We ran r2SCAN+D3(BJ)-ATM on WZnSrO5 [No. 15] and found that its volume is 13.5 Å³ per atom. When Ba3SrSn2S8 [C2] is calculated with DFT (PBEsol), the longitudinal speed of sound in a polycrystal is 3.606 km/s, the transverse speed of sound in a polycrystal is 1.977 km/s and the elastic Debye temperature is 214.9 K. We ran DFT (PBEsol) on In3ZnSr2 [No. 8] (remark: without LO-TO splitting) and found that its highest zone-center phonon is 155 cm⁻¹. When SnZr4C2As [No. 187] is calculated with r2SCAN meta-GGA, the resistivity from phonons at 300 K (in the basal plane) is 17.01 μΩ cm, the resistivity from phonons at 300 K (along c) is 66.83 μΩ cm, the electron-phonon coupling constant λ is 0.212 and the electrons' mean free path at 300 K is 12.13 nm. We ran r2SCAN+rVV10 on MnRu2As [Fm-3m] and found that its formation energy is -0.25 eV per atom. We ran PET-OMat-S (machine-learned potential) on Al4Ag2MoNb [No. 115] and found that its elastic constant C44 is 57.91 GPa and its Poisson's ratio (Hill average) is 0.310. When Ti2Na2RbCsO6 [No. 38] is calculated with DFT (PBEsol) (remark: doubtful), the hole mass (harmonic mean over directions) is 1.895 m_e. When MoCrLa2O8 [No. 5] (+3% uniaxial strain along [001]) is calculated with AM05, the magnetic moment is 0.17 μB per atom. When Hg3Zn3Se4Te2 [Cm] is calculated with r2SCAN meta-GGA, the mean distance from Se to its 4 nearest neighbours is 2.610 Å. When delafossite AlCuO2 [No. 166] is calculated with DFT (PBEsol), the density is 5.131 g/cm³, the mean distance to the nearest neighbour is 1.868 Å, the lattice constant a is 2.849 Å, the lattice constant c is 16.93 Å and the mean distance from the Al site to its 6 nearest neighbours is 1.908 Å. When it is measured, the density is 5.104 g/cm³ (rhombohedral, X-ray) and a = 2.857, c = 16.939 Å (delafossite). We ran evGW0@r2SCAN on In2YCsI4Br2 [No. 1] (+2% uniaxial strain along [001], other dimensions held) and found that its calculated smallest direct gap is 4.277 eV. We ran MS1 on Al3GaN2As2 [No. 156] (on the lattice of GaAl3N2P2) and found that its calculated band gap is 0.00 eV. When Zn2MgAs2 [No. 12] is calculated with SevenNet-0 (machine-learned potential), the volume is 19.7 Å³ per atom. When SrTiF5 [C2/c] (at 1.5 GPa) is calculated with GW (G0W0 from r2SCAN), the calculated band gap is 4.85 eV. We ran DFT (PBEsol) on Cd2Mg2S3Se [No. 8] and found that its mean electronic relative permittivity is 5.230 and its long-wavelength refractive index (mean over directions) is 2.287. When Ga5P2As2Sb [No. 160] is calculated with DFT (PBEsol), the elastic constant C44 is 37.00 GPa, the Poisson's ratio (Hill average) is 0.255, the Vickers hardness (empirical estimate) is 6.090 GPa, the longitudinal speed of sound in a polycrystal is 4.961 km/s, the transverse speed of sound in a polycrystal is 2.844 km/s and the elastic Debye temperature is 332.1 K. We ran r2SCAN meta-GGA on Au2YSi2 [No. 139] (+2.25% shear strain between [110] and [001]) (remark: without LO-TO splitting) and found that its highest zone-center phonon is 484 cm⁻¹. When PdBaO3 [No. 186] (+2.4% uniaxial strain along [11-20], other dimensions held) is calculated with HSE06 hybrid DFT, the calculated band gap is 3.35 eV. We ran HSE06 hybrid DFT on PtLi2O3 [No. 12] (+0.75% uniaxial strain along [100]) and found that its calculated smallest direct gap is 3.810 eV. In the lab, unstrained PtLi2O3 (C2/m) shows a band gap of 2.3 eV (UV-visible reflectance). We ran DFT (PBEsol) on Ba3Sr3As4P2 [P-62m] and found that its formation energy is -1.07 eV per atom. We ran HISS on Mn3Cd3Se4Te2 [No. 156] (remark: not the ground state) and found that its magnetic moment is 1.25 μB per atom. We ran HSE06 hybrid DFT on Mn3AsTe4 [I-42m] (remark: not the ground state) and found that its calculated band gap is 0.00 eV. When ZnCd3S2Te2 [No. 156] (at 3 GPa) is calculated with HSE06 hybrid DFT, the lowest optical phonon at the zone centre (negative if imaginary) is 21.71 cm⁻¹. We ran r2SCAN meta-GGA on ZnCd2MgO4 [No. 38] and found that its hole mass (harmonic mean over directions) is 0.491 m_e. We ran r2SCAN+SOC on CdAuNi2 [No. 123] (+0.5% uniaxial strain along [100]) and found that its density of states within about 0.2 eV of the Fermi level is 0.906 states/eV per atom, its mean Fermi velocity is 2.912 10⁵ m/s, its energy relative to the unstrained cell is 0.000 meV/atom and its uniaxial stress, positive in tension is 0.334 GPa. When Ga3PN2 [No. 36] is calculated with HSE06 hybrid DFT, the calculated band gap is 2.90 eV. We ran PET-MAD-S 1.6 (machine-learned potential) on PbCl3 [No. 225] and found that its formation energy is -0.96 eV per atom. When Nb3W3Ge2Si [P-62m] is calculated with HSE06 hybrid DFT, the density of states within about 0.2 eV of the Fermi level is 0.243 states/eV per atom, the shear modulus (Hill average) is 124.1 GPa, the Young's modulus (Hill average) is 318.3 GPa, the elastic constant C11 is 412.1 GPa, the elastic constant C12 is 174.6 GPa and the elastic constant C13 is 170.9 GPa. We ran DFT (PBEsol) on Ag2BaSrSb2 [P-4m2] and found that its formation energy is -0.48 eV per atom. We ran DFT (PBEsol) on VMo2Mn [F-43m] and found that its shear modulus (Hill average) is 121.8 GPa, its Young's modulus (Hill average) is 316.6 GPa, its elastic constant C11 is 486.2 GPa, its elastic constant C12 is 152.4 GPa, its elastic constant C44 is 98.42 GPa and its Poisson's ratio (Hill average) is 0.300. We ran DFT (PBEsol) on La3MgO [No. 221] (remark: without LO-TO splitting) and found that its highest zone-center phonon is 341 cm⁻¹. When Cu2ScLuO4 [No. 164] is calculated with r2SCAN meta-GGA (remark: without LO-TO splitting), the highest zone-center phonon is 744 cm⁻¹.